DFT results

When γ′-tetracobalt nitride is calculated with DFT (PBEsol), the volume is 9.9 Å³ per atom. We ran HSE06 hybrid DFT on Rb2CrBr4 (I4/mmm, no. 139) and found that its volume is 35.4 Å³ per atom. We ran HSE06 hybrid DFT on PtCuAl (P-3m1, no. 164) and found that its volume is 13.8 Å³ per atom. We ran HSE06 hybrid DFT on MgAgGaSe2S (P1, no. 1) and found that its volume is 24.4 Å³ per atom. When CuInSSe (I212121, no. 24) (ε_[001] = -2.25%, uniaxial) is calculated with HSE06 hybrid DFT, the volume is 23.0 Å³ per atom. We ran r2SCAN meta-GGA on Ba2WO5 (Pnma, no. 62) (ε_[100] = +3.6%, uniaxial) and found that its volume is 15.6 Å³ per atom. We ran rVV10 on Hf2ZrRh (P4/mmm, no. 123) (ε_[110] = -0.8%, uniaxial) and found that its volume is 20.2 Å³ per atom. We ran rev-vdW-DF2 on tellurium (Cmmm, no. 65) and found that its volume is 32.3 Å³ per atom. Experiment gives Te (P3121) a volume of 33.94 Å³/atom (diffraction). When NiCuSb2 (P-3m1, no. 164) ((11-20) plane strained biaxially by +2%) is calculated with SCAN+rVV10, the volume is 18.2 Å³ per atom. Experiment gives unstrained NiCuSb2 (P-3m1) a volume of 18.26 Å³/atom (diffraction). When phosphorus pentafluoride (P63/mmc, no. 194) (at 1 GPa) is calculated with r2SCAN+D3(BJ), the volume is 12.1 Å³ per atom. When BeMg2Zn2Te5 (R3m, no. 160) (ε_[1-100] = +2.4%, uniaxial) is calculated with DFT (PBEsol), the volume is 29.0 Å³ per atom. When ordered Sr0.25Ba0.75S (R-3m, no. 166) is calculated with LAK, the volume is 32.4 Å³ per atom.